Calculated properties

| formula | symmetry | system | theory | remark | volume [Å³ per atom] | experimental value |
|---|---|---|---|---|---|---|
| Ta3W2Rh | P4/mmm | - | GGA-PBEsol | - | 16.3 | - |
| TaMoVCrC2 | P4mm | - | r²SCAN | - | 11.4 | - |
| FeSnF6 | R-3 | - | PET-OMat-S (machine-learned potential) | - | 15.1 | volume = 14.09 Å³/atom (diffraction) |
| Sr3CaBr8 | I4/mmm | +3% uniaxial strain along [001] | r2SCAN+rVV10 | - | 32.9 | - |
| LiFe2SiP | I4mm | - | r²SCAN | - | 13.0 | - |
| MgSc2Ir | P4/mmm | - | HSE03+SOC | - | 20.7 | - |
| BaBi2O4 | C2/m | - | MACE-MPA-0+D3(BJ) (machine-learned potential) | - | 19.6 | - |
| titanium monoaluminide | Cmcm | - | HSEsol | - | 15.9 | - |
| Ba3MgTe4 | Pm-3m | - | r²SCAN | - | 40.7 | - |
| Sc2Zn3Ge | R-3m | - | HISS | - | 17.0 | - |
| Co2HfGa | P4/mmm | -1.5% biaxial strain in the (001) plane | HSE | - | 13.1 | - |
| Na2PdF6 | P-3m1 | - | vdW-DF2 | - | 13.1 | - |
| HP-Bi2O3 | P31c | +0.8% biaxial strain in the (0001) plane | r2SCAN0+SOC | - | 16.3 | unstrained Bi2O3 (P-421c): volume = 16.88 Å³/atom (diffraction) |
| Sn2SiSe6 | R-3 | - | r2SCAN+D3(BJ) | - | 24.7 | - |
| Sc3FeO | Pm-3m | (111) biaxial strain, ε = -0.5% | PET-OMat-S (machine-learned potential) | - | 17.3 | - |
| Zr5ScRu2Pt4 | I4mm | - | r²SCAN | - | 18.1 | - |
| V3Au2 | I4/mmm | - | SevenNet-l3i5 (machine-learned potential) | doubtful: it relaxed to a cell whose proportions differ from the given one's by over 8% | 15.3 | - |
| Ir3Si | I4/mcm | - | WC | - | 13.7 | - |
| Ga7N2P4As | R3m | - | r²SCAN | - | 18.0 | - |
| In4BAs2PSb2 | Cm | - | HSE12s+SOC | - | 26.6 | - |
| BaZrO3 | R-3c | - | PET-OMAD-S (machine-learned potential) | - | 14.6 | BaZrO3 (Pm-3m): volume = 14.73 Å³/atom (diffraction) |
| HfPtSi | F-43m | +2% uniaxial strain along [001] | PET-MAD-S 1.6 (machine-learned potential) | - | 18.7 | unstrained HfPtSi (Pnma): volume = 15.91 Å³/atom (diffraction) |
| In2Al2NP3 | Pmm2 | +3% [010] uniaxial strain | PET-OMAD-S (machine-learned potential) | - | 20.0 | - |
| M'-YTaO4 | P2/c | -1.5% biaxial strain in the (010) plane | r2SCAN+SOC | - | 12.1 | unstrained YTaO4 (P2/c): volume = 12.22 Å³/atom (diffraction) |
| MgGe4O9 | C2 | - | BLYP+D3(BJ) | - | 12.0 | - |
| A-type Y2O3 | P-3m1 | +0.8% biaxial strain in the (0001) plane | r²SCAN | - | 13.6 | unstrained Y2O3 (Ia-3): volume = 14.90 Å³/atom (295 K, diffraction) |
| CdZn3Se3Te | Pmm2 | - | HISS | - | 25.5 | - |
| Na4GaI2Cl3 | Cm | - | GGA-PBEsol | - | 26.9 | - |
| rock salt lead monoselenide | - | - | r²SCAN | - | 29.5 | volume = 28.71 Å³/atom (diffraction) |
| PtMn | Pm-3m | - | LAK | not the ground state | 15.7 | PtMn (P4/mmm): volume = 14.66 Å³/atom (diffraction) |
| KSr2O6I | R-3 | (11-20) biaxial strain, ε = -1.5% | GGA-PBEsol | - | 15.1 | - |
| GaAl3As2Bi2 | P3m1 | - | PET-MAD-S 1.6 (machine-learned potential) | - | 27.5 | - |